Calculated properties

| Formula | Space group | Case | Theory | Remark | Ionization energy [eV] | experimental value |
|---|---|---|---|---|---|---|
| orthorhombic SnPtSe₄(110) surface | Imma | 5.4 Å slab | r2SCAN meta-GGA | - | 5.50 | - |
| trigonal CdZnSSe(112̄0) surface | P3m1 | 6.0 Å slab | HSE06@PBE | - | 6.55 | - |
| monoclinic ZnWO₄(001) surface | - | 7.5 Å slab | HSE06@PBE | - | 8.82 | - |
| orthorhombic W₂S₃Te | Pmc2₁ | 2D form, 1 layer thick | r2SCAN+rVV10 | doubtful | 5.05 | - |
| Ga2NP | P3m1 | (11-20) surface, 7.0 Å film | GGA-PBEsol | - | 5.33 | - |
| monoclinic Pb₃S₂Se(100) surface | C2/m | 6.4 Å slab | HSE06 hybrid DFT | - | 4.72 | - |
| diamond cubic Si(111) surface | Fd3̄m | slab thickness 15.7 Å, H-passivated | GGA-PBE | - | 4.76 | - |
| hexagonal InGaAlAs₃(101̄0) surface | P6₃mc | 10.6 Å slab | r2SCAN meta-GGA | - | 5.08 | - |
| InGaAlSb3 | Imm2 | (100) surface, 4.4 Å film | GGA-PBEsol | - | 4.85 | - |
| SnP2S6 | R3 | sheet, 1 layer | HSE06@PBE | - | 6.85 | - |
| wurtzite CdS(112̄0) surface | - | 8.4 Å slab | PBE+D4 | - | 6.13 | CdS (P63mc): ionisation energy = 7.26 eV (photoemission) |
| α-Ge(110) surface | - | slab thickness 14.3 Å, H-passivated | GGA-PBE | - | 4.32 | - |
| orthorhombic NaO4Cl | Cmcm | (001) surface, 7.1 Å film | PW91 | - | 7.39 | - |
| rhombohedral GeTe(112̄0) surface | - | 16.9 Å slab | r2SCAN meta-GGA | - | 4.89 | - |
| Ga2SeS | - | neutral S-on-Se antisite in a sheet, 36-atom cell | DFT-LDA | doubtful | 5.95 | - |
| rhombohedral Ga₅PAs₂Sb₂(112̄0) surface | R3m | 8.2 Å slab | GGA-PBE | - | 4.78 | - |
| rhombohedral Ga₂O₃(112̄0) surface | R3̄ | 5.1 Å slab | r2SCAN+D4 | - | 7.53 | - |
| tetragonal Cs₃BrI₂(110) surface | P4/mmm | 9.4 Å slab | RPBE | - | 4.92 | - |
| double perovskite MgLa₂TiO₆(010) surface | - | 5.6 Å slab | GGA-PBE | - | 5.21 | - |
| rhombohedral Al₂SeS | R3m | 2D form, 2-layer | r2SCAN+D4 | - | 6.06 | - |
| YScAlN3 | P3m1 | (11-20) surface, 8.0 Å film | GGA-PBEsol | - | 3.21 | - |
| wurtzite InSb(112̄0) surface | - | 4.6 Å slab | GGA-PBE | - | 4.96 | InSb (F-43m): ionisation energy = 4.8 eV (photoemission threshold) |
| GaAl2As2Sb | P3m1 | (11-20) surface, 8.3 Å film | HSE06 hybrid DFT | - | 5.45 | - |
| Nb₂O₅ | - | 2D form | HSE06 hybrid DFT | - | 10.49 | - |
| scheelite-type PbWO₄(001) surface | I4₁/a | 6.0 Å slab | GGA-PBEsol | - | 7.22 | - |
| trigonal InGaPAs(112̄0) surface | P3m1 | 6.1 Å slab | PBE+D4 | - | 5.27 | - |
| HfSn₃S₄Se₄ | - | 2D form | GGA-PBEsol | - | 6.19 | - |
| SiSSe | - | sheet | HSE06@PBE | doubtful | 6.47 | - |
| rhombohedral In₂S₃(101̄1) surface | R3̄c | 5.5 Å slab | HSE06@PBE | - | 6.86 | - |
| hexagonal WSTe | P6₃mc | 2D form, 2-layer | HSEsol | doubtful | 3.51 | - |
| GaAlN2 | P3m1 | (11-20) surface, 4.7 Å film | HSE06@PBE | - | 6.32 | - |
| tetragonal SiGe₅(100) surface | I4̄m2 | slab thickness 4.0 Å, H-passivated | DFT-LDA | - | 4.64 | - |